Calculated properties

When a neutral Cu vacancy in Cu3 Li1 Te4 Ti1 in No. 215 (36 atoms/cell) is calculated with PBEsol, the theoretical widest DOS gap near the Fermi level EF is 0.954 eV and the theoretical gap between the highest occupied and lowest unoccupied levels is 0.000 eV. Measurements on undoped Cu3 Li1 Te4 Ti1 (P-43m) find a band gap of 1.34 eV (powder, diffuse reflectance). We ran PET-OMAD-S (machine-learned potential) on a neutral Zn vacancy (site 1 of 5) in Cd3 Se8 Zn5 in No. 25 (32-atom supercell, elemental reference states) and found that its formation enthalpy is 3.19 eV. When a neutral Mg vacancy (site 2 of 2) in Hf1 Mg2 O6 Sn1 in No. 146 (40 atoms/cell) is calculated with HSE06, the average nearest-neighbor outward relaxation at the defect site is 0.212 Å and the largest atomic shift in the host crystal is 0.287 Å. We ran r2SCAN+D3(BJ) on a 2D sheet of Cl4 Li1 Tl1 in No. 12 (2-layer slab) and found that its conduction band minimum below the vacuum level is 5.75 eV.